Within PBE, Ga1 Se1 Te1 Tl1 (space group C2, #5) (remark: doubtful: the k-points may have missed a band edge, or a crossing of bands) is found to have a calculated electronic band gap of 0.15 eV.
Within LDA, Mo1 Se1 Te1 (space group P6̄m2, #187) is found to have a calculated electronic band gap of 0.53 eV.
Within TPSS, NbCrGe (space group P-62m) (+1.5% uniaxial strain along [0001]) is found to have a calculated electronic band gap of 0.00 eV.
I1 Mg2 P1 (space group R3m, #160) (same cell size and shape as Mg₂AsI) was studied in HSE06@PBE, where its calculated electronic band gap equals 1.84 eV.
zirconium oxide sulfide (space group P4̄m2, #115) was studied in GW (G0W0@PBEsol), where its calculated electronic band gap equals 2.31 eV.
Cd8 S1 Se4 Te3 (space group P3m1, #156) was studied in r2SCAN0, where its calculated electronic band gap equals 1.70 eV.
Measurements on In0.5Ga0.5N (alloy, wurtzite, P63mc) find a band gap of 1.75 eV (film, 295 K, optical absorption). Within PBEsol, the indium gallium nitride InGaN₂ (space group P4̄m2, #115) is found to have a calculated electronic band gap of 0.29 eV.
Within PBEsol, the Co-Pt-Cu compound CoPt₂Cu (space group R3̄m, #166) is found to have a calculated electronic band gap of 0.00 eV.
Ge1 O8 Si2 Zr1 (space group P3m1, #156) was studied in HSE06, where its calculated electronic band gap equals 5.85 eV.
the calcium lead chloride Ca₂PbCl₆ (space group P3̄m1, #164) was studied in HSE06, where its calculated electronic band gap equals 5.12 eV.
Within HSE03, the magnesium zinc oxide Mg₂ZnO₃ (space group P3̄m1, #164) is found to have a calculated electronic band gap of 4.65 eV.
C6 Ge1 Si3 (space group Cm, #8) was studied in AM05, where its calculated electronic band gap equals 0.00 eV.